First-principles data

With r2SCAN, we obtain for BaSr3O4 in Cmmm a shear modulus μ of 52 GPa and an elastic modulus (E) of 130 GPa.

With r2SCAN+rVV10, we obtain for the (100) face of alpha-germanium selenide in Pnma, No. 62 an ionization potential of 4.99 eV. Experiment gives it an ionisation energy of 5.12 eV (orthorhombic layered, (100) face, UPS).

Calculations on ScV3O9 in P21/m (temperature: 300) with HSE06 yield a BTE-calculated κ_latt in the direction of easiest heat flow at 300 K (DFT-HSE06) of 4.18 W/(m K), an average isotopically pure lattice thermal conductivity at 300 K (BTE, HSE06) of 3.54 W/(m K), a relative weight of the four-phonon channel in the scattering of phonons that carry heat, from HSE06-based Boltzmann transport at 300 K of 11.4 %, a phonon mean-free-path at a normalised accumulated thermal conductivity of 0.5 at 300 K (Peierls–Boltzmann equation, HSE06) of 14.7 nm, a κ_L along a at 300 K (HSE06, BTE) of 2.91 W/(m K) and a lattice thermal conductivity along the b axis at 300 K from the Boltzmann transport equation with HSE06 of 4.18 W/(m K).

Calculations on YO (yttrium monoxide) in R3̄m, No. 166 (element: Y) with r2SCAN, with a core hole yield a mean Y 3d5/2 core-level binding energy from core-hole calculations of 156.74 eV and a site-to-site spread in Y 3d5/2 binding energy (max − min) of 1.28 eV.

Calculations on the (01-12) surface of Ti3TaCo8 in R3m with r2SCAN yield a surface formation energy of 2.68 J/m^2.

Calculations on BaTi2O5 in C2 with HSE06 yield a calculated E_gap of 3.68 eV. When BaTi2O5 (C2) is measured, the band gap is 3.4 eV (single crystal, optical absorption edge).

Calculations on Ag₂CuAsS₄ in I4̄, No. 82 with r2SCAN yield a high-frequency dielectric constant of 9.96, a frequency of the lowest Γ-point optical mode of 20 cm-1, a max. Gamma-point phonon frequency (incl. LO/TO splitting) of 363 cm-1 and a mean wavenumber of the polar vibrational modes of 72 cm-1.

With r2SCAN+rVV10, we obtain for the (331) surface of KBi2 in Fd-3m an E_vac − E_F of 3.14 eV.

With r2SCAN, we obtain for the (30-31) surface of NdFe4Co in P-6m2 a surface formation energy of 1.92 J/m^2.

With r2SCAN, we obtain for In2Ga4O9 in C2/m a formation energy from the elements of -1.99 eV per atom.

With derived from displacements and Berry phases for the dielectric response (r2SCAN+U), we obtain for Ra2Mn(OH)6 in P21/c an ω_min of the polar optical modes of 58 cm-1.

With r2SCAN, we obtain for Na₂AuP in Cmcm, No. 63 a shear modulus μ of 17 GPa and an elastic modulus (E) of 44 GPa.

Calculations on Ta6SiC3 in P21/m with r2SCAN yield a formation energy from the elements of -0.51 eV per atom.

Calculations on CaB₂C₂ in I4/mcm, No. 140 (temperature: 300) with Boltzmann equation in PET-MAD, on a structure that the potential relaxed and DFT didn't yield an average lattice thermal conductivity at 300 K from the Boltzmann transport equation with a machine-learned potential of 29.75 W/(m K), a maximum directional lattice thermal conductivity κ_lat at T = 300 K (BTE with MLIP force constants) of 37.24 W/(m K), a LTC in the most thermally resistive direction at 300 K from the phonon Boltzmann equation with MLIP force constants of 14.77 W/(m K), a MLIP-based Boltzmann-transport lattice thermal conductivity anisotropy (highest/lowest direction) at 300 K of 2.52, an average lattice thermal conductivity without isotope scattering at 300 K from the Boltzmann transport equation with a machine-learned interatomic potential of 33.59 W/(m K) and a mode-averaged relative phonon linewidth ⟨Γ/ω⟩ (MLFF + BTE, 300 K) of 0.62 %.

With r2SCAN+rVV10, we obtain for Cs₂GeTe₃ in C2/m, No. 12 a bulk modulus B_0 of 11 GPa.

Calculations on Hf₄ZrN₅ in R3m, No. 160 with r2SCAN, harmonic yield a lowest zone-centre optical mode frequency calculated with r2SCAN (negative if imaginary) of 74 cm-1, a largest vibrational wavenumber at the Brillouin-zone centre (r2SCAN, LO shift omitted) of 579 cm-1, an ω_min at cell-doubling q-points (r2SCAN, negative if imaginary) of 43 cm-1, a max. imag. phonon freq. (r2SCAN, listed as negative, 0 if none) of 0 cm-1, a maximum phonon wavenumber at the r2SCAN level of 579 cm-1 and a r²SCAN mean phonon frequency of 330 cm-1.

With r2SCAN+rVV10, we obtain for half-Heusler HfPtSn a shear modulus μ of 75 GPa and an elastic modulus (E) of 194 GPa.

With HSE06, we obtain for MgSnO3 in Pbca a calculated E_gap of 3.18 eV. As measured, MgSnO3 (phase not stated) has an optical gap of 3.38 eV (film, direct allowed, spray-deposited from 1:1 Mg:Sn solution, annealed at 500 C, Tauc plot).

With r2SCAN, we obtain for the (001) face of T2-phase Nb₅GeB₂ a surface formation energy of 2.44 J/m^2.

With r2SCAN, we obtain for the (100) face of cubic aluminum fluoride a surface formation energy of 1.00 J/m^2.

Calculations on CuHg₂InS₄ in I4̄, No. 82 (temperature: 300) with Boltzmann equation in r2SCAN yield an average frequency-normalised phonon linewidth at 300 K (Boltzmann transport, r2SCAN) of 3.86 % and a relative coherence contribution to the lattice thermal conductivity at 300 K (BTE, r2SCAN) of 10.03 %.

With r2SCAN, we obtain for Hf₂ZnN in P6₃/mmc, No. 194 a formation energy from the elements of -1.06 eV per atom.

With r2SCAN, we obtain for Fe2Co2Ge in R-3m a shear modulus μ of 89 GPa and an elastic modulus (E) of 229 GPa.

With PBEsol, we obtain for CdAlSbS in Pmn21 (temperature: 300) a κ_L along the c axis at 300 K from the phonon BTE with PBEsol of 7.65 W/(m K).